First-principles data

At the MACE-MPA-0 (machine-learned potential) level, SrCu2O3 [#59] (-1.5% uniaxial deformation along [001]) shows an E(ε) − E(0) of 0.910 meV atom⁻¹ and a uniaxial stress (+ tensile, − compressive) of -1.427 GPa. At the DFT (LDA) level, ordered SrRu2GeAs0.5P0.5 [#38] shows a formation energy from the elements of -0.68 eV per atom. At the DFT-PBEsol level, BaPt2Zn3 [#191] shows an electrical resistivity at 300 K of 17.9 micro-ohm cm. At the r²SCAN0 level, NaAlPH [#186] (at 10 gigapascals) shows a calculated minimum direct energy gap of 4.729 eV. At the DFT-PBEsol level, LaLuCu2O2Te2 [#99] (lattice fixed to that of LaLuCu2O2Se2) shows a lowest ω_opt(Γ) (< 0 if imaginary) of 61.45 cm⁻¹. At the MACE-MPA-0 (machine-learned potential) level, GeS2 [#122] (+2.4% uniaxial deformation along [110]) shows a lowest ω_opt(Γ) (< 0 if imaginary) of 83.12 cm⁻¹. At the DFT-PBEsol level, Ti3LiAl2 [#65] (lattice fixed to that of Ti3ZnAl2) shows an electrical resistivity at 300 K of 28.9 micro-ohm cm. At the DFT-r2SCAN level, La2PtCuN [#123] shows a D_calc of 9.096 g/cc, a mean nearest-neighbour distance of 2.427 angstrom, a cell parameter a of 5.152 angstrom, a c-axis lattice parameter of 3.785 angstrom and an average distance from the Cu site to its 2 nearest neighbors of 1.893 angstrom. At the DFT-r2SCAN level, LuPd2Sn [#225] (sheared by +0.75% between the [001] and [110] axes) shows an electrical resistivity at 300 K of 42.4 micro-ohm cm. In experiments on unstrained LuPd2Sn (Fm-3m), the resistivity is 64.4 μΩ cm (polycrystal, 300 K, ac van der Pauw four-probe). At the SCAN+rVV10 level, Al2Pt [I4/mcm] (remark: doubtful: it includes the strain energy of another functional's geometry) shows a formation energy from the elements of -0.93 eV per atom. In the lab, Al2Pt (Fm-3m) shows a formation enthalpy of -252 kJ/mol (quoted from the de Boer and Pretorius compilations). At the DFT (LDA) level, SrPdRuGe2 [#119] shows a density of electronic states g(E) within roughly 0.2 eV on either side of the Fermi level of 0.354 states/eV per atom. According to DFT-HSE06, IrPd [#123] has a calculated band gap E_g of 0.00 eV.